With GGA-PBE, we obtain for HgIn (P4/mmm, no. 123) a formation energy of -0.01 eV atom⁻¹.
With r2SCAN+rVV10, we obtain for BaNb4O6 (P4/mmm, no. 123) a formation energy of -2.73 eV atom⁻¹.
Calculations on kesterite Ag2ZnGeS4 with r²SCAN yield a formation energy of -0.49 eV atom⁻¹. In the lab, Ag2ZnGeS4 (phase not stated) shows a formation enthalpy of -449.2 kJ/mol (298 K).
With r²SCAN, we obtain for Lu5Pt3 (P63/mcm, no. 193) a formation energy of -1.11 eV atom⁻¹.
Calculations on Sr4I5F3 (P-62m) with r²SCAN yield a formation energy of -2.75 eV atom⁻¹.
With GGA-PBEsol, we obtain for ZrTa2C2 (R-3m) a formation energy of -0.78 eV atom⁻¹.
Calculations on In3AlSe6 (Pm) with r2SCAN+rVV10 yield a formation energy of -0.75 eV atom⁻¹.
With r²SCAN, we obtain for Ca3Tb2Si3O12 (Ia-3d, no. 230) a formation energy of -3.43 eV atom⁻¹.
Calculations on chalcopyrite MgSiAs2 with r2SCAN+rVV10 yield a formation energy of -0.41 eV atom⁻¹.
With HSE, we obtain for PbCO3 (R-3c, no. 167) a formation energy of -1.38 eV atom⁻¹. In experiments on PbCO3 (cerussite, Pnma), the formation enthalpy is -699.2 kJ/mol (298.15 K).
Calculations on ScNiP (F-43m) with r2SCAN+rVV10 yield a formation energy of -1.15 eV atom⁻¹.
With r²SCAN, we obtain for CuAlGe2As4 (I-4, no. 82) a formation energy of -0.20 eV atom⁻¹.
With r²SCAN, we obtain for HoPdHS (P4/nmm, no. 129) a formation energy of -1.09 eV atom⁻¹.
Calculations on BaSnBrCl3 (P21/m, no. 11) with r2SCAN+rVV10 yield a formation energy of -1.99 eV atom⁻¹.
Calculations on Zn2NCl (I-42d, no. 122) with r2SCAN+D4 yield a formation energy of -0.67 eV atom⁻¹.
With r²SCAN, we obtain for MoReO5 (Amm2, no. 38) a formation energy of -1.84 eV atom⁻¹.
With r²SCAN, we obtain for berlinite (AlPO4) a formation energy of -2.86 eV atom⁻¹. Experiment gives it a formation enthalpy of -1734 kJ/mol, or -2.995 eV/atom (298.15 K, HF solution calorimetry of Juza et al.).
Calculations on KIn2F7 (Cmmm) with r²SCAN yield a formation energy of -2.90 eV atom⁻¹.
Calculations on GaSi3P (R3m, no. 160) with r²SCAN yield a formation energy of -0.19 eV atom⁻¹.
With r²SCAN, we obtain for MgRh2O4 (P2/m, no. 10) a formation energy of -1.37 eV atom⁻¹.
Calculations on AlSiTe3 (P-31m, no. 162) with r2SCAN+rVV10 yield a formation energy of -0.33 eV atom⁻¹.
With r²SCAN, we obtain for LiBeB4N5 (Cmcm, no. 63) a formation energy of -1.26 eV atom⁻¹.
Calculations on ScTiN2 (P4/nmm) with r²SCAN yield a formation energy of -2.04 eV atom⁻¹.
Calculations on Cs2TeO3 (P321, no. 150) with r²SCAN yield a formation energy of -1.61 eV atom⁻¹.
With r2SCAN+rVV10, we obtain for MgRhAl (P4/nmm, no. 129) a formation energy of -0.67 eV atom⁻¹.
Calculations on BaMo2As2 (Cm, no. 8) with r2SCAN+rVV10 yield a formation energy of -0.67 eV atom⁻¹.
Calculations on Bi2CdPdO6 (R3, no. 146) with vdW-DF3-opt2 yield a formation energy of -1.08 eV atom⁻¹.
Calculations on RhNbO4 (Cmm2, no. 35) with vdW-DF-cx yield a formation energy of -1.90 eV atom⁻¹.
Calculations on Na4SnS4 (P-421c, no. 114) with r2SCAN+rVV10 yield a formation energy of -1.15 eV atom⁻¹.
Calculations on Rh3BiH (Pm-3m, no. 221) with r²SCAN yield a formation energy of -0.09 eV atom⁻¹.
With r2SCAN+rVV10, we obtain for BeP2O6 (P1, no. 1) a formation energy of -2.50 eV atom⁻¹.
With r²SCAN, we obtain for LiScMgSb2 (P3m1) a formation energy of -0.80 eV atom⁻¹.